Compound, Space group, Case, Method, Remark, Result, measured
jadeite (NaAlSi2O6), C2/c, temperature: 300, Boltzmann equation in r2SCAN, -, "κl,avg (300 K, phonon BTE, r2SCAN) 9.52 W/(m·K); κ_lat along the lowest-conductivity axis (T = 300 K, r²SCAN) 8.10 W/(m·K); anisotropy factor κ_lat(max)/κ_lat(min) at room temperature from the BTE with the r2SCAN meta-GGA 1.52; mean fractional phonon linewidth at room temperature from r²SCAN Boltzmann transport calculations 1.32 %; off-diagonal fraction κOD/κL at room temperature (BTE, r2SCAN) 6.34 %", "thermal conductivity = 4.6 W/(m K) (jadeite, 298 K, natural)"
LiAlO2 (lithium aluminate), #62, "temperature: 300, grain: 20", Boltzmann equation in r2SCAN+rVV10, -, "κl,avg (300 K, phonon BTE, r2SCAN) 18.06 W/(m·K); smallest eigenvalue of the κL tensor at room temperature (r2SCAN-BTE) 14.28 W/(m·K); anisotropy factor κ_lat(max)/κ_lat(min) at room temperature from the BTE with the r2SCAN meta-GGA 1.71; mean fractional phonon linewidth at room temperature from r²SCAN Boltzmann transport calculations 1.11 %; off-diagonal fraction κOD/κL at room temperature (BTE, r2SCAN) 4.21 %; average lattice thermal conductivity at room temperature for a grain size of 20 nm (r2SCAN+rVV10) 9.2 W/(m·K)", "LiAlO2 (P41212): thermal conductivity = 13.5 W/(m K) (300 K, experimental value quoted from Ortiz et al.)"
Ge2SiAs, #166, temperature: 300, Boltzmann equation in r2SCAN+D4, -, "κl,avg (300 K, phonon BTE, r2SCAN) 34.17 W/(m·K); smallest principal value of the lattice thermal conductivity tensor at room temperature from r²SCAN with van der Waals interactions 4.42 W/(m·K); anisotropy factor κ_lat(max)/κ_lat(min) at room temperature from the BTE with the r2SCAN meta-GGA 11.10; r2SCAN+vdW average phonon linewidth-to-frequency ratio at room temperature 0.3 %; off-diagonal fraction κOD/κL at room temperature (BTE, r2SCAN) 0.41 %", -
phenacite (beryllium silicate), -, temperature: 300, Boltzmann equation in r2SCAN, -, "κl,avg (300 K, phonon BTE, r2SCAN) 60.57 W/(m·K); κ_lat along the lowest-conductivity axis (T = 300 K, r²SCAN) 50.3 W/(m·K); anisotropy factor κ_lat(max)/κ_lat(min) at room temperature from the BTE with the r2SCAN meta-GGA 1.61; mean fractional phonon linewidth at room temperature from r²SCAN Boltzmann transport calculations 0.31 %; off-diagonal fraction κOD/κL at room temperature (BTE, r2SCAN) 1.41 %", -
Zn2AuInTe4, #121, temperature: 300, Boltzmann equation in r2SCAN, -, "κl,avg (300 K, phonon BTE, r2SCAN) 1.03 W/(m·K); smallest eigenvalue of the κL tensor at room temperature (r2SCAN-BTE) 0.82 W/(m·K); anisotropy factor κ_lat(max)/κ_lat(min) at room temperature from the BTE with the r2SCAN meta-GGA 1.37; mean fractional phonon linewidth at room temperature from r²SCAN Boltzmann transport calculations 4.28 %; off-diagonal fraction κOD/κL at room temperature (BTE, r2SCAN) 9.12 %", -
YAl(BO3)2, R-3, temperature: 300, Boltzmann equation in r2SCAN, -, "κl,avg (300 K, phonon BTE, r2SCAN) 11.64 W/(m·K); smallest eigenvalue of the κL tensor at room temperature (r2SCAN-BTE) 9.89 W/(m·K); anisotropy factor κ_lat(max)/κ_lat(min) at room temperature from the BTE with the r2SCAN meta-GGA 1.27; mean fractional phonon linewidth at room temperature from r²SCAN Boltzmann transport calculations 1.33 %; off-diagonal fraction κOD/κL at room temperature (BTE, r2SCAN) 3.21 %", -
MgSb2O4, P42/mbc, temperature: 300, Boltzmann equation in r2SCAN, -, "κl,avg (300 K, phonon BTE, r2SCAN) 4.30 W/(m·K); smallest eigenvalue of the κL tensor at room temperature (r2SCAN-BTE) 3.43 W/(m·K); anisotropy factor κ_lat(max)/κ_lat(min) at room temperature from the BTE with the r2SCAN meta-GGA 1.77; mean fractional phonon linewidth at room temperature from r²SCAN Boltzmann transport calculations 1.70 %; off-diagonal fraction κOD/κL at room temperature (BTE, r2SCAN) 7.00 %", -
LaScPd2Bi2, #160, temperature: 300, Boltzmann equation in r2SCAN, -, "κl,avg (300 K, phonon BTE, r2SCAN) 2.84 W/(m·K); smallest eigenvalue of the κL tensor at room temperature (r2SCAN-BTE) 2.06 W/(m·K); anisotropy factor κ_lat(max)/κ_lat(min) at room temperature from the BTE with the r2SCAN meta-GGA 1.57; mean fractional phonon linewidth at room temperature from r²SCAN Boltzmann transport calculations 1.30 %; off-diagonal fraction κOD/κL at room temperature (BTE, r2SCAN) 1.00 %", -
MgSnP2, I-42d, temperature: 300, Boltzmann equation in r2SCAN+rVV10, -, "κl,avg (300 K, phonon BTE, r2SCAN) 18.70 W/(m·K); smallest eigenvalue of the κL tensor at room temperature (r2SCAN-BTE) 17.86 W/(m·K); anisotropy factor κ_lat(max)/κ_lat(min) at room temperature from the BTE with the r2SCAN meta-GGA 1.14; r2SCAN+vdW average phonon linewidth-to-frequency ratio at room temperature 0.8 %; off-diagonal fraction κOD/κL at room temperature (BTE, r2SCAN) 0.71 %", -
CdBr, #194, temperature: 300, Boltzmann equation in r2SCAN+rVV10, -, "κl,avg (300 K, phonon BTE, r2SCAN) 1.32 W/(m·K); smallest eigenvalue of the κL tensor at room temperature (r2SCAN-BTE) 0.65 W/(m·K); anisotropy factor κ_lat(max)/κ_lat(min) at room temperature from the BTE with the r2SCAN meta-GGA 2.53; mean fractional phonon linewidth at room temperature from r²SCAN Boltzmann transport calculations 6.01 %; off-diagonal fraction κOD/κL at room temperature (BTE, r2SCAN) 5.20 %", -
RbGaP2, #4, temperature: 300, Boltzmann equation in r2SCAN, -, "κl,avg (300 K, phonon BTE, r2SCAN) 2.20 W/(m·K); smallest eigenvalue of the κL tensor at room temperature (r2SCAN-BTE) 1.22 W/(m·K); anisotropy factor κ_lat(max)/κ_lat(min) at room temperature from the BTE with the r2SCAN meta-GGA 2.21; mean fractional phonon linewidth at room temperature from r²SCAN Boltzmann transport calculations 1.31 %; off-diagonal fraction κOD/κL at room temperature (BTE, r2SCAN) 2.29 %", -
InN (indium nitride), #55, temperature: 300, Boltzmann equation in r2SCAN, without scattering by electrons, "κl,avg (300 K, phonon BTE, r2SCAN) 59.56 W/(m·K); smallest eigenvalue of the κL tensor at room temperature (r2SCAN-BTE) 48.46 W/(m·K); anisotropy factor κ_lat(max)/κ_lat(min) at room temperature from the BTE with the r2SCAN meta-GGA 1.55", InN (P63mc): thermal conductivity = 120 W/(m K) (295 K)
stannite Cu2CdSiTe4, I-42m, temperature: 300, Boltzmann equation in r2SCAN, -, "κl,avg (300 K, phonon BTE, r2SCAN) 4.94 W/(m·K); smallest eigenvalue of the κL tensor at room temperature (r2SCAN-BTE) 4.27 W/(m·K); anisotropy factor κ_lat(max)/κ_lat(min) at room temperature from the BTE with the r2SCAN meta-GGA 1.24; mean fractional phonon linewidth at room temperature from r²SCAN Boltzmann transport calculations 1.48 %; off-diagonal fraction κOD/κL at room temperature (BTE, r2SCAN) 1.94 %", -
CsHg2AlTe4, #152, temperature: 300, Boltzmann equation in r2SCAN, -, "κl,avg (300 K, phonon BTE, r2SCAN) 0.35 W/(m·K); smallest eigenvalue of the κL tensor at room temperature (r2SCAN-BTE) 0.18 W/(m·K); anisotropy factor κ_lat(max)/κ_lat(min) at room temperature from the BTE with the r2SCAN meta-GGA 2.37; mean phonon Γ/ω (r2SCAN, 300 K) 3.6 %; off-diagonal share of κ_lat at room temperature with the r2SCAN meta-GGA 32 %", -
ZnGaAlO4, Imma, temperature: 300, Boltzmann equation in r2SCAN, -, "κl,avg (300 K, phonon BTE, r2SCAN) 24.20 W/(m·K); κ_lat along the lowest-conductivity axis (T = 300 K, r²SCAN) 23.5 W/(m·K); anisotropy factor κ_lat(max)/κ_lat(min) at room temperature from the BTE with the r2SCAN meta-GGA 1.07; mean fractional phonon linewidth at room temperature from r²SCAN Boltzmann transport calculations 1.20 %; off-diagonal fraction κOD/κL at room temperature (BTE, r2SCAN) 1.81 %", -
KInSb4, #5, temperature: 300, Boltzmann equation in r2SCAN+rVV10, -, "κl,avg (300 K, phonon BTE, r2SCAN) 1.03 W/(m·K); smallest eigenvalue of the κL tensor at room temperature (r2SCAN-BTE) 0.39 W/(m·K); anisotropy factor κ_lat(max)/κ_lat(min) at room temperature from the BTE with the r2SCAN meta-GGA 4.36; mean fractional phonon linewidth at room temperature from r²SCAN Boltzmann transport calculations 2.80 %; off-diagonal fraction κOD/κL at room temperature (BTE, r2SCAN) 5.00 %", -
InO (indium monoxide), #139, temperature: 300, Boltzmann equation in r2SCAN, -, "κl,avg (300 K, phonon BTE, r2SCAN) 23.49 W/(m·K); smallest eigenvalue of the κL tensor at room temperature (r2SCAN-BTE) 20.31 W/(m·K); anisotropy factor κ_lat(max)/κ_lat(min) at room temperature from the BTE with the r2SCAN meta-GGA 1.23; mean fractional phonon linewidth at room temperature from r²SCAN Boltzmann transport calculations 1.86 %; off-diagonal fraction κOD/κL at room temperature (BTE, r2SCAN) 1.23 %", -
Ba4Mn2O7, #64, temperature: 300, Boltzmann equation in r2SCAN, without scattering by spins, "κl,avg (300 K, phonon BTE, r2SCAN) 5.36 W/(m·K); smallest eigenvalue of the κL tensor at room temperature (r2SCAN-BTE) 4.55 W/(m·K); anisotropy factor κ_lat(max)/κ_lat(min) at room temperature from the BTE with the r2SCAN meta-GGA 1.27", -
AlSi8S, #164, temperature: 300, Boltzmann equation in r2SCAN+rVV10, -, "κl,avg (300 K, phonon BTE, r2SCAN) 38.16 W/(m·K); smallest principal value of the lattice thermal conductivity tensor at room temperature from r²SCAN with van der Waals interactions 4.13 W/(m·K); anisotropy factor κ_lat(max)/κ_lat(min) at room temperature from the BTE with the r2SCAN meta-GGA 13.37; r2SCAN+vdW average phonon linewidth-to-frequency ratio at room temperature 0.4 %; off-diagonal fraction κOD/κL at room temperature (BTE, r2SCAN) 0.98 %", -
LuOBr (lutetium oxybromide), #166, temperature: 300, Boltzmann equation in r2SCAN+rVV10, -, "κl,avg (300 K, phonon BTE, r2SCAN) 11.67 W/(m·K); smallest eigenvalue of the κL tensor at room temperature (r2SCAN-BTE) 1.54 W/(m·K); κL,max/κL,min (r2SCAN+vdW, 300 K) 10.9; r2SCAN+vdW average phonon linewidth-to-frequency ratio at room temperature 0.9 %; off-diagonal fraction κOD/κL at room temperature (BTE, r2SCAN) 1.00 %", -
Cs3Mo2N5, #167, temperature: 300, Boltzmann equation in r2SCAN, -, "κl,avg (300 K, phonon BTE, r2SCAN) 0.82 W/(m·K); smallest eigenvalue of the κL tensor at room temperature (r2SCAN-BTE) 0.62 W/(m·K); anisotropy factor κ_lat(max)/κ_lat(min) at room temperature from the BTE with the r2SCAN meta-GGA 1.99; mean phonon Γ/ω (r2SCAN, 300 K) 5.6 %; off-diagonal share of κ_lat at room temperature with the r2SCAN meta-GGA 47 %", -
TlBiTe2 (thallium bismuth telluride), #160, temperature: 300, Boltzmann equation in r2SCAN+rVV10, -, "κl,avg (300 K, phonon BTE, r2SCAN) 0.74 W/(m·K); smallest eigenvalue of the κL tensor at room temperature (r2SCAN-BTE) 0.65 W/(m·K); anisotropy factor κ_lat(max)/κ_lat(min) at room temperature from the BTE with the r2SCAN meta-GGA 1.21; mean fractional phonon linewidth at room temperature from r²SCAN Boltzmann transport calculations 4.05 %; off-diagonal fraction κOD/κL at room temperature (BTE, r2SCAN) 11.76 %", -
WO3 (tungsten trioxide), #168, temperature: 300, Boltzmann equation in r2SCAN, -, "κl,avg (300 K, phonon BTE, r2SCAN) 4.85 W/(m·K); smallest eigenvalue of the κL tensor at room temperature (r2SCAN-BTE) 2.72 W/(m·K); anisotropy factor κ_lat(max)/κ_lat(min) at room temperature from the BTE with the r2SCAN meta-GGA 3.35; mean fractional phonon linewidth at room temperature from r²SCAN Boltzmann transport calculations 1.98 %; off-diagonal fraction κOD/κL at room temperature (BTE, r2SCAN) 16.51 %", -
Cr2ZrVO6, #146, temperature: 300, Boltzmann equation in r2SCAN, without scattering by spins, "κl,avg (300 K, phonon BTE, r2SCAN) 15.36 W/(m·K); smallest eigenvalue of the κL tensor at room temperature (r2SCAN-BTE) 14.22 W/(m·K); anisotropy factor κ_lat(max)/κ_lat(min) at room temperature from the BTE with the r2SCAN meta-GGA 1.24", -